Compound  Symmetry  Theory  V/N [A^3/atom]  observed
Ga4ZnRh3Ca2  P-4m2  r²SCAN  18.1  -
In3CuCa6  P21/m  r²SCAN  28.9  -
La3P2S  P-3m1  r2SCAN+rVV10  26.9  -
FeMgCa2O6  C2/m  r2SCAN+U  10.9  -
Rb4O6  Fdd2  r²SCAN  20.0  Rb4O6 (I-43d): volume = 20.03 Å³/atom (diffraction)
ZnRhCa4  C2/c  r²SCAN  29.2  -
Sn3ZnSr3  C2/m  r²SCAN  31.2  -
C14H13BrN2PdS  P-1  r2SCAN+rVV10  10.6  -
Fr3BAsP  Cc  r2SCAN+rVV10  39.1  -
CsCaSbI6  P312  r2SCAN+rVV10  49.3  -
IrLa2Ca  R-3m  r²SCAN  38.1  -
NH2TeF5  P21  r2SCAN+rVV10  11.7  volume = 12.69 Å³/atom (160 K, diffraction)
IrCo8Zr3  R3m  r²SCAN  13.5  -
Co2V3WP6O24  P1  r2SCAN+U  12.2  -
AuSbTe2  R-3m  r2SCAN+rVV10  26.9  -
CoCuAg2O4  P2/m  r2SCAN+U  11.3  -
MoInMgO4  Imma  r2SCAN+U  12.5  -
C14H10Cu2N6O  Pc  r2SCAN+rVV10  11.5  -
ScAg2LiF6  P21/c  r²SCAN  12.4  -
ZrGdBa2O6  C2/m  r²SCAN  15.9  -
Sb2XeF16  P-1  r2SCAN+rVV10  14.7  -
ZnCdKCl5  C2/c  r2SCAN+rVV10  26.4  -
CdBaAs2O7  P-1  r²SCAN  14.7  -
Ga5Ir6Mn  Immm  r²SCAN  13.8  -